Task: estimate the DFT (PBEsol) result for Li2InAsS4 [No. 121].
Answer: elastic Debye temperature 264.6 K

Task: estimate the DFT (r2SCAN) result for ZnAlAsS [No. 160] (ε_biax = +3% in the (10-10) plane) (remark: without LO-TO splitting).
Answer: top optical phonon 382 cm-1

Q: What does DFT (r2SCAN) give for BaIr [No. 166] (remark: doubtful)?
A: The lowest optical phonon at the zone centre (negative if imaginary) is 58.10 cm⁻¹.

Q: What does hybrid DFT (HSE06) give for LiAg2SbS4 [I-4] (-1% uniaxial strain along [110])?
A: The lattice constant c is 11.30 Å, the density is 4.177 g/cm³, the mean distance to the nearest neighbour is 2.417 Å, the shortest distance from Sb to its first shell of neighbours is 2.352 Å, the longest distance from Sb to its first shell of neighbours is 2.353 Å and the mean transverse strain is 0.351 %.

Q: What does optB86b-vdW give for NbSe2 [C2/m]?
A: The volume is 21.6 Å³/atom.
Experimentally, NbSe2 (P-6m2) has a volume of 22.24 Å³/atom (diffraction).

Task: estimate the DFT (r2SCAN) result for wakefieldite (YVO4).
Answer: mean lattice thermal conductivity at 300 K 9.316 W/(m K), lattice thermal conductivity across the c axis at 300 K 8.194 W/(m K), lattice thermal conductivity along the c axis at 300 K 11.56 W/(m K) and mean lattice thermal conductivity at 300 K with a single isotope of each element 9.327 W/(m K)
As measured, it has a thermal conductivity of 8.9 W/(m K) (in the basal plane, 295 K, quasi-one-dimensional flash method) and a thermal conductivity of 12.1 W/(m K) (along c, 295 K, quasi-one-dimensional flash method).

Q: What does DFT (r2SCAN) give for ZrZnAg [No. 129]?
A: The resistivity times mean free path, ρλ (along c) is 13.18 10⁻¹⁶ Ω m².

Task: estimate the DFT (r2SCAN) result for Pb3MoO6 [No. 148] (in the Ca3MoO6 lattice).
Answer: calculated smallest direct gap 1.334 eV